the potassium chromium selenide K₂CrSe₂ (space group Immm, #71) was studied in r²SCAN, where its V/N equals 28.2 Å^3/atom.

the barium thorium zirconium oxide Ba₂ThZrO₆ (space group Fm3̄m, #225) was studied in HSE, where its V/N equals 16.7 Å^3/atom.

Within r²SCAN, Cs3RbSi4 (space group Cc) (no spin) is found to have a V/N of 38.8 Å^3/atom.

the cesium potassium copper chloride CsK₂Cu₂Cl₇ (space group Cmcm, #63) was studied in r²SCAN+rVV10, where its V/N equals 25.2 Å^3/atom.

Ho5O5Br3Cl2 (space group P4/nmm) was studied in r²SCAN+rVV10, where its V/N equals 18.4 Å^3/atom.

CsMoI4 (space group C2/m) was studied in r²SCAN+rVV10, where its V/N equals 42.7 Å^3/atom.

Within GGA-PBE, CaMgAg intermetallic (space group Pnma, #62) is found to have a V/N of 25.3 Å^3/atom.

LiMnSi₂O₆ (space group Cmce, #64) was studied in r²SCAN+U, where its V/N equals 11.0 Å^3/atom.

Within r²SCAN+rVV10, ordered CaBr₀.₅Cl₁.₅ (space group I2₁2₁2₁, #24) is found to have a V/N of 26.2 Å^3/atom.

When AlF3 (R-3c) is measured, the volume is 10.92 Å³/atom (diffraction). Within r²SCAN, alpha-AlF₃ (space group R3̄c, #167) is found to have a V/N of 10.7 Å^3/atom.

In the lab, K3SbS4 (Cmc21) shows a volume of 29.12 Å³/atom (diffraction). Within r²SCAN, K3SbS4 (space group I-43m) is found to have a V/N of 29.1 Å^3/atom.

Within GGA-PBE, Zr₂SBr₂ (space group R3̄m, #166) is found to have a V/N of 25.9 Å^3/atom.

Mg(BF₄)I (space group P4₂/ncm, #138) was studied in GGA-PBEsol, where its V/N equals 17.3 Å^3/atom.

the lanthanum manganese bismuth oxide LaMn₂BiO (space group Cmcm, #63) was studied in r²SCAN+rVV10, where its V/N equals 20.7 Å^3/atom.

Ba₂NF (space group R3̄m, #166) was studied in r²SCAN, where its V/N equals 22.9 Å^3/atom.

Within r²SCAN, the rubidium silver copper oxide Rb₃Ag₂Cu₂O₈ (space group P1̄, #2) is found to have a V/N of 17.4 Å^3/atom.

In the lab, ZnV2O6 (C2) shows a volume of 11.07 Å³/atom (diffraction). brannerite-type ZnV₂O₆ (space group C2/m, #12) was studied in r²SCAN, where its V/N equals 11.1 Å^3/atom.

the strontium lanthanum cobalt nitride Sr₃La₆Co₂N₉ (space group I4/mmm, #139) was studied in GGA-PBE, where its V/N equals 18.4 Å^3/atom.

Within r²SCAN, LaPt₂Al₃ intermetallic (space group C2/m, #12) is found to have a V/N of 18.9 Å^3/atom.

When KCuO2 (Cmcm) is measured, the volume is 17.39 Å³/atom (diffraction). the potassium copper oxide KCuO₂ (space group Pmmm, #47) was studied in r²SCAN+rVV10, where its V/N equals 13.7 Å^3/atom.

the lanthanum hafnium oxide La₂HfO₅ (space group Cmcm, #63) was studied in GGA-PBE, where its V/N equals 14.9 Å^3/atom.

LiGd₂AsO₆ (space group P2₁/c, #14) was studied in GGA-PBE, where its V/N equals 11.4 Å^3/atom.

TaCoSb (space group F-43m) was studied in GGA-PBE, where its V/N equals 17.7 Å^3/atom.

SrHfP2 (space group R-3m) was studied in r²SCAN+rVV10, where its V/N equals 22.5 Å^3/atom.